We ran GFN1-xTB (tight binding) on 2H-SiC (space group P63mc) (+1.6% biaxial strain in the (11-20) plane) and found that its volume per atom is 12 A^3/atom. Measurements on unstrained SiC (P63mc) find a volume of 10.34 Å³/atom (diffraction). We ran PET-OMAD-S (machine-learned potential) on C3 Si2 Ti1 (space group No. 119) (-1% (001) biaxial strain) and found that its volume per atom is 11 A^3/atom. We ran DFT (PBE) on diamond-cubic Ge (space group Fd-3m) and found that its volume per atom is 24 A^3/atom. When it is measured, the volume is 22.63 Å³/atom (diffraction). We ran r2SCAN meta-GGA on NiAs-type PtSn and found that its volume per atom is 20 A^3/atom. Measurements on PtSn (P63/mmc) find a volume of 19.78 Å³/atom (diffraction). We ran DFT (PBEsol) on ordered Sn0.25Si0.75 (space group No. 115) (+1.5% (001) biaxial strain) and found that its volume per atom is 24 A^3/atom. When K1 La1 Te2 (space group No. 166) is calculated with DFT-LDA, the volume per atom is 36 A^3/atom. As measured, it has a volume of 38.36 Å³/atom (diffraction). When Ba1 Mg2 Sb2 (space group No. 164) is calculated with rev-vdW-DF2, the volume per atom is 33 A^3/atom. Measurements on Ba1 Mg2 Sb2 (P-3m1) find a volume of 31.92 Å³/atom (diffraction). When fluorite-type PtAl2 is calculated with DFT-LDA, the volume per atom is 17 A^3/atom. In experiments on it, the volume is 17.20 Å³/atom (diffraction).